According to r²SCAN+SOC, Hf4Sb2AsP in P-3m1 has a DOS near E_F (about ±0.2 eV) of 0.205 states/eV per atom.
At the SevenNet-0 (machine-learned potential) level, PbSnMgSe3 in Imm2 shows a mean atomic volume of 26 Å^3/atom.
According to AM05, Fe2NbBa3S9 in #164 (under 2 GPa pressure) has a net magnetic moment μ of 0.5 Bohr magnetons per atom.
At the rVV10 level, Nb3CN2 in Immm (+3% shear strain between [010] and [001]) shows a calculated energy band gap of 0.0 eV.
According to vdW-DF-cx, AlCo2Ta in #225 (biaxially strained by -1% in the (110) plane) has a DOS near E_F (about ±0.2 eV) of 0.697 states/eV per atom, an average v_F of 2.417 10⁵ m/s, a spin polarization P close to the Fermi level of -1.53 % and a maximum spin magnetic moment on a single atom of 0.791 μ_B. As measured, unstrained AlCo2Ta (Fm-3m) has an ordered moment of 0.75 μB (for Co).
According to rVV10, SnVPt2Se8 in P2/m has a mean atomic volume of 23 Å^3/atom.
At the PBEsol level, TaC in #194 (starting from the wurtzite structure) shows a mean atomic volume of 13 Å^3/atom. Experiment gives TaC (Fm-3m) a volume of 11.04 Å³/atom (diffraction).
According to r2SCAN, Au2Nb in #191 (biaxially strained by +1% in the (0001) plane) has a DOS near E_F (about ±0.2 eV) of 0.303 states/eV per atom, a ΔE vs. the undeformed cell of 4.327 meV/atom and a mean in-plane stress (negative in compression) of 4.123 GPa.
At the r2SCAN level, Mo3GaC2 in P63/mmc shows a calculated energy band gap of 0.0 eV.
At the PBEsol+SOC level, Al2Sc6O in #225 shows a DOS near E_F (about ±0.2 eV) of 0.951 states/eV per atom.
According to r²SCAN+D3(BJ), RuTiSr2O6 in #123 (P4/mmm-ordered, unlike-pair fraction 67%) (remark: doubtful: it includes the strain energy of another functional's geometry) has a ΔE vs. Fm-3m order of 24.93 meV/atom.
At the r2SCAN level, GeP2 in Pa-3 shows a R at 589 nm of 50.31 %, a n(589 nm) of 3.926, an optical extinction coefficient at a wavelength of 589 nm of 2.709, a n(193 nm) of 1.370 and an optical extinction coefficient at a wavelength of 193 nm of 3.008.
At the r²SCAN+D3(BJ) level, C14H12F12I2N2 in P-1 (at 2 GPa) (remark: without LO-TO splitting) shows a highest phonon wavenumber at q = 0 (without LO–TO splitting) of 3158 1/cm.
At the r²SCAN+D3(BJ) level, PtTi3S6Se2 in #156 (in the unit cell of Sn3PtS6Se2) shows a mean nearest-neighbour (NN) spacing of 2.483 Å and a mean Ti-site bond distance (CN = 6) of 2.502 Å.
According to MS1, Fe4PtPd3 in P4/mmm has a DOS near E_F (about ±0.2 eV) of 0.620 states/eV per atom, a spin polarization P close to the Fermi level of -53.94 % and a maximum spin magnetic moment on a single atom of 3.189 μ_B.
According to OFR2, Sn2ZrLa2 in #71 has a DOS near E_F (about ±0.2 eV) of 0.977 states/eV per atom.
At the PBEsol level, NiCo3Hf2Si4 in #115 shows a Voigt–Reuss–Hill shear modulus of 104.0 GPa, an isotropic Young's modulus in the Voigt–Reuss–Hill (VRH) scheme of 265.3 GPa, a C11 of 300.8 GPa, a C12 of 123.4 GPa, a C13 of 147.5 GPa and a C33 of 340.7 GPa.
At the SevenNet-0 (machine-learned potential) level, Al2Cu3Rh2Nb in #156 (remark: without LO-TO splitting) shows a highest phonon wavenumber at q = 0 (without LO–TO splitting) of 360 1/cm.
At the HSE06 level, FeMn3Sc2 in #194 (remark: doubtful) shows a mean atomic volume of 19 Å^3/atom.
According to LDA, LiGeBiTe3 in P3m1 (remark: doubtful) has an orientationally averaged electronic relative permittivity ε_r,∞ of 26.54 and a zero-frequency electronic refractive index (directional average) of 5.151.
According to GW (G₀W₀@r²SCAN), Sn2PbMgTe4 in #74 (Imma-ordered, unlike-pair fraction 46%) has a calculated energy band gap of 0.4 eV.
According to r2SCAN, NbTa2Hf9O3 in #164 (-2.25% [0001] uniaxial strain, lateral dimensions fixed) has a calculated energy band gap of 0.0 eV.
According to PBEsol, ordered Zr0.75Ti0.25Sb0.5As0.5 in #156 (P3m1-ordered, unlike-pair fraction 20%) has a DOS near E_F (about ±0.4 eV) of 0.361 states/eV per atom.
At the vdW-DF level, LaNiRuGe2 in P4/nmm (on the lattice of LaNiRuSn2) shows a DOS near E_F (about ±0.2 eV) of 0.595 states/eV per atom.
According to LDA, AgYSrSe3 in #63 ((100) biaxial strain, ε_∥ = +1.5%, ε_⊥ = 0) has a calculated direct band gap of 1.553 eV.
According to HSE06, β-MoGe2 (biaxially strained by +1.2% in the (100) plane) has a calculated energy band gap of 0.0 eV. As measured, unstrained MoGe2 (phase not stated) has a band gap of 0 eV (metallic, no gap).
At the PET-MAD-S 1.6 (machine-learned potential) level, IrNTe in #14 shows a minimum optical phonon frequency ω_min at the Γ point (imaginary modes negative) of 110.8 1/cm.
At the rSCAN level, IrV5 in #65 shows a DOS near E_F (about ±0.2 eV) of 0.743 states/eV per atom.
According to HSE12s, ordered ZnSn0.75Si0.25P2 in #5 has a calculated direct band gap of 2.028 eV.
According to r²SCAN0, CaB2F8 in #164 (biaxially strained by -0.8% in the (0001) plane) has a calculated energy band gap of 11.7 eV.
At the N12 level, Co4MgCa in #216 (+1.5% axial strain in the [001] direction) shows a calculated energy band gap of 0.0 eV.
At the PBEsol level, Cu3Ag5 in #107 (remark: without LO-TO splitting) shows a highest phonon wavenumber at q = 0 (without LO–TO splitting) of 211 1/cm.